Computed values

We ran DFT-LDA on a neutral H interstitial in Ba2ScTaO6 (P4/mmm) (30-atom cell) and found that its total magnetization of the cell is 1 μB and its highest spin moment of any atom is 0.631 μB.

We ran DFT-LDA on orthorhombic MoNb2N3 (Cmcm) and found that its minimum optical phonon frequency ω_min at the Γ point (imaginary modes negative) is 190.4 1/cm.

We ran r²SCAN on tetragonal Cu2CeSiGe (I4mm) and found that its magnetic moment is 0.2 μB per atom.

We ran PBE+D3(BJ) on triclinic SnGeSi8C10 (P1) and found that its computed band-gap energy is 1.5 eV.

When face-centered cubic cadmium (111) (17.7 Å thick layer) is calculated with GGA-PBEsol (remark: doubtful), the surface energy σ is 0.5 J m⁻². When Cd (phase not stated) is measured, the mean surface energy is 0.67 J/m² (573 K).

When rock salt sodium hydride (001) (12.0 Å thick layer) is calculated with WC, the VBM depth below vacuum is 4.1 eV.

We ran PET-OMAD-S (machine-learned potential) on the (110) surface of Sn2GeSi (C2/m) (6.1 Å film, hydrogen-capped) and found that its E_surf with the bulk solid and H2 molecules as reference states is 0.481 J m⁻².

We ran DFT-LDA on R8 germanium (11-20) (R-3) (H-capped slab of thickness 7.5 Å) and found that its VBM depth below vacuum is 4.8 eV.

When aluminum nitride (11-20) (9.4 Å thick layer) is calculated with GGA-PBEsol, the computed direct gap E_g,dir is 2.943 eV. Experimentally, bulk AlN (P63mc) has a band gap of 5.9 eV.

When the (010) surface of TiGeSi (Imm2) (8.7 Å film) is calculated with GGA-PBE, the surface energy σ is 1.5 J m⁻².

When monoclinic Hf4CN3 (C2/m) is calculated with vdW-DF-C09, the DOS within ~0.4 eV of E_F is 0.259 states/eV per atom.

When Ru2GeSi (P21) is calculated with HSE (remark: doubtful: the step to a band edge, which was taken from another method's bands, may not hold here), the computed band-gap energy is 0.6 eV. In the lab, RuSi0.5Ge0.5 (alloy, P213) shows a band gap of 0.2 eV (electrical transport).

When rhombohedral GaAl3ZnCdO8 (R3m) is calculated with GGA-PBEsol, the computed band-gap energy is 2.8 eV.

When orthorhombic PbMgS2 (010) (Pmmn) (14.2 Å thick layer) is calculated with HSE06@PBE, the VBM depth below vacuum is 5.0 eV.

When the (001) surface of HfO2 (Pbca) (5.1 Å film) is calculated with r²SCAN, the VBM depth below vacuum is 7.6 eV.

When Zr substituting for Y in YScN2 (C2/m) (1 in 8) is calculated with GGA-PBEsol, the lattice parameter a is 10.89 Å, the b-axis length is 3.288 Å, the length of lattice vector c is 5.702 Å, the average bond length at the dopant site (6 nearest neighbors) is 2.264 Å and the change in average atomic volume is -1.580 %.

We ran GGA-PBE on Ag substituting for Cd (site 1 of 3) in Cd3ZnSe4 (P3m1) (1 in 12) (remark: doubtful: it includes the strain energy of another functional's geometry) and found that its substitutional energy is 1.6 eV.

When rhombohedral ZrSiC2 (R3m) is calculated with GGA-PBEsol, the heat of formation is 0.0 eV atom⁻¹.

When a neutral As antisite on the Ga site (next to 2 As and 2 P) in orthorhombic Ga3PAs2 (Imm2) (30 atoms per supercell, pure elements as reference) is calculated with PET-OMat-S (machine-learned potential), the formation energy E_f is 2.0 eV.

We ran GGA-PBEsol on Ba3Al2Si2 (Immm) and found that its DOS within ~0.2 eV of E_F is 0.525 states/eV per atom.

When tungsten (110) (15.6 Å thick layer) is calculated with spline MEAM (force field), the surface energy σ is 2.9 J m⁻². When W (Im-3m) is measured, the mean surface energy is 2.9 J/m².

When trigonal SnCdPbTe3 (11-20) (P3m1) (8.8 Å thick layer) is calculated with PET-MAD-S 1.6 (machine-learned potential), the surface energy σ is 0.2 J m⁻².

When orthorhombic PtZrSi2 (100) (Pmn2_1) (6.1 Å thick layer) is calculated with PET-MAD-S 1.6 (machine-learned potential), the surface energy σ is 1.5 J m⁻².

We ran GGA-PBEsol on the (11-20) surface of Cd3S2Se (P-3m1) (3.9 Å film) and found that its computed direct gap E_g,dir is 0.983 eV.